Simulation summary

InGaAl2O6 (P-3m1), Sn substituting for Al, 1 in 8 | PET-OMat-S (machine-learned potential) | substitution energy: 5.23 eV
Nb2SC MAX phase (P63/mmc), neutral vacancy on the S sublattice, periodic cell with 32 atoms | PBEsol | density of states within about 0.4 eV of the Fermi level: 0.451 states/eV per atom
IrPd2NiSi2 (iridium palladium nickel silicide) (P3m1), (11-20) surface, 4.0 Å thick layer | r2SCAN | density of states within about 0.2 eV of the Fermi level: 0.664 states/eV per atom
TaNb3As2P2 (Cm), S substituting for P (next to 6 Nb), 25% S | PBE | density of states within about 0.4 eV of the Fermi level: 0.276 states/eV per atom
NbWAl6 (Cmmm), neutral Al vacancy (site 3 of 3), 32-atom cell | LDA | density of states within about 0.4 eV of the Fermi level: 0.177 states/eV per atom
MnBi (P63/mmc), (11-20) surface, 8.3 Å film | LDA | spin polarisation near the Fermi level: -7.55 % | largest spin moment on one atom: 3.453 μB
Hf2Au (I4/mmm), (001) surface, 11.7 Å film | LDA (remark: doubtful: it includes the strain energy of another functional's geometry) | surface energy: 3.00 J/m²
Au-Li-Ga compound AuLiGa (F-43m), (110) surface, 6.4 Å thick layer | PBEsol (remark: doubtful) | density of states within about 0.2 eV of the Fermi level: 0.365 states/eV per atom
D022 NbAl3 (I4/mmm) | r2SCAN | lattice constant a: 3.830 Å | lattice constant c: 8.569 Å; vs expt.: a = 3.845, c = 8.601 Å (diffraction)
Ga4Al2As5N (Pm) | PET-OMat-S (machine-learned potential) | volume: 21.0 Å³ per atom
Pt2GeSi (P21/m) | PBEsol | formation energy: -0.62 eV per atom
wurtzite MgSe, (10-10) surface, 7.3 Å thick layer | r²SCAN+D3(BJ) | computed smallest direct gap: 3.376 eV; vs expt.: bulk MgSe (zinc blende, F-43m): band gap = 4.05 eV (300 K)
WMo3 (Cmmm), (010) surface, 11.1 Å film | WC | computed band gap: 0.00 eV
ZnMn2Se4 (zinc manganese selenide) (Fd-3m) | r2SCAN | density of states within about 0.4 eV of the Fermi level: 0.330 states/eV per atom | spin polarisation near the Fermi level: 95.82 % | largest spin moment on one atom: 3.928 μB
Zn2SSe (P-4m2), neutral S-on-Se antisite, 32-atom cell, from the pure elements | LDA (remark: doubtful: it includes the strain energy of another functional's geometry) | formation energy: -0.40 eV
AlGaMgO4 (aluminum gallium magnesium oxide) (R3m), N-for-O substitution (next to 1 Ga and 3 Mg), 6.25% N substitution | LDA | net spin moment of the cell: 1 μB | largest spin moment on one atom: 0.744 μB
NbTaV2Se8 (P-1) | PBEsol | magnetic moment: 0.26 μB per atom
LiGaSiO4 (C2/m), neutral vacancy on the O sublattice (4-fold site), periodic cell with 28 atoms | r2SCAN | largest shift of a host atom: 0.279 Å
LuScGaAlO6 (R3) | PBE0 (remark: doubtful: it includes the strain energy of another functional's geometry) | energy of mixing from Lu2GaAlO6 and Sc2GaAlO6 in the R3 structure: 4.482 meV/atom
Zr6CN5 (Cmmm), O-for-N substitution (site 3 of 3), 20% O substitution | r2SCAN | lattice constant a: 4.599 Å | lattice constant b: 13.87 Å | lattice constant c: 4.601 Å | mean distance from the doped site to its 6 nearest neighbours: 2.328 Å | change in volume per atom: -0.065 %
6R-TaS2, neutral vacancy on the S sublattice (site 2 of 4), supercell of 24 atoms, under tantalum-rich conditions | r²SCAN+rVV10 | formation energy: 1.23 eV
W2MoSi6 (tungsten molybdenum silicide) (C222), neutral vacancy on the Mo sublattice, periodic cell with 36 atoms | PBEsol | mean outward shift of the defect site's first shell of neighbours: -0.074 Å | largest shift of a host atom: 0.118 Å
Al4PAs2Sb (R3m), (11-20) surface, 8.2 Å thick layer | revTPSS | ionization energy: 5.24 eV
InGaAlAs3 (indium gallium aluminum arsenide) (P3m1) | PBE | lattice constant a: 4.165 Å | lattice constant c: 10.22 Å